First-principles data

Formula & Space group & Method & Remark & Heat of formation [eV per atom] & experiment \\
\hline
CI4 & Fdd2 & PBEsol+D3 & - & 0.13 & - \\
Ni$_{5}$GaP & P4/mmm & optB88-vdW & - & -0.42 & - \\
InGa$_{3}$Al$_{2}$N$_{6}$ & R3 & GGA-PBEsol & - & -0.80 & - \\
TiPt$_{3}$Al$_{5}$ & Imm2 & SevenNet-l3i5 (machine-learned potential) & - & -0.89 & - \\
YAuOS & Cmme & SevenNet-l3i5 (machine-learned potential) & - & -1.93 & - \\
Cd3HgTe4 & Pc & HSE06 & - & -0.51 & - \\
La$_{4}$SbS$_{7}$ & P$\bar{4}$m2 & r²SCAN & - & -2.01 & - \\
Ti$_{3}$Ir & Immm & HSE06 & - & -0.64 & - \\
In3Al2P3Sb2 & Imm2 & mBEEF & - & -0.32 & - \\
CuAg$_{2}$In$_{2}$ & P$\bar{3}$m1 & r²SCAN & - & 0.03 & - \\
GdYIn2Al4 & P4/mmm & HSE06 & - & -0.43 & - \\
TlCuTiSe$_{3}$ & P2$_{1}$/m & HSE06 & - & -0.87 & - \\
Au$_{7}$Li & I4/mmm & LDA & doubtful: it includes the strain energy of another functional's geometry & -0.17 & - \\
Ni$_{8}$Sb$_{2}$P & C2/m & GGA-PBEsol & doubtful: it relaxed to a cell whose proportions differ from the given one's by over 8% & -0.27 & - \\
ordered Sn$_{0.5}$Ge$_{0.5}$Se$_{0.5}$Te$_{0.5}$ & R3m & r²SCAN & - & -0.21 & - \\
UPdSb & P6$_{3}$/mmc & r²SCAN & - & -0.60 & - \\
ordered PbHgS$_{1.5}$Te$_{0.5}$ & Amm2 & GGA-PBEsol & - & -0.20 & - \\
ordered HgBe$_{2}$S$_{1.5}$Se$_{1.5}$ & P3m1 & HSE06 & - & -0.67 & - \\
Ca$_{2}$Y$_{3}$TiO$_{8}$ & Cm & r²SCAN & - & -3.54 & - \\
La$_{2}$CoAg & R$\bar{3}$m & GGA-PBEsol & - & -0.06 & - \\
CoTi$_{2}$Si$_{2}$ & C2/m & TM & doubtful: it includes the strain energy of another functional's geometry & -0.88 & - \\
Ba$_{2}$Pd$_{4}$AuSb$_{3}$ & P$\bar{4}$m2 & HSE06 & - & -0.88 & - \\
PtAl2 & I4/mmm & MACE-MPA-0 (machine-learned potential) & - & -0.72 & PtAl2 (Fm-3m): formation enthalpy = -252 kJ/mol (quoted from the de Boer and Pretorius compilations) \\
ordered Mg$_{0.5}$Zn$_{0.5}$S$_{0.25}$Te$_{0.75}$ & R3m & PET-OMAD-S (machine-learned potential) & - & -0.63 & - \\
ZnCdP8 & P-1 & GGA-PBEsol & - & -0.09 & - \\
SnSTe & P$\bar{6}$m2 & rev-vdW-DF2 & - & -0.09 & - \\
Sc$_{3}$IrRhGe & I4/mmm & PET-MAD-S 1.6 (machine-learned potential) & doubtful: it relaxed to a cell whose proportions differ from the given one's by over 8% & -0.96 & - \\
Fe$_{8}$Pd$_{3}$Pt$_{2}$Ni$_{3}$ & Amm2 & GGA-PBEsol & - & -0.06 & - \\
AgAuS & Ima2 & TPSS & doubtful: it includes the strain energy of another functional's geometry & 0.08 & - \\
Li$_{7}$Cu & C2/m & r²SCAN & - & 0.03 & - \\
Cu₂CdGeSeS₃ & No. 1 & r²SCAN+D3(BJ) & doubtful: it includes the strain energy of another functional's geometry & -0.51 & - \\
SnBe$_{3}$S$_{3}$Se & Pmm2 & PET-OMat-S (machine-learned potential) & - & -0.68 & - \\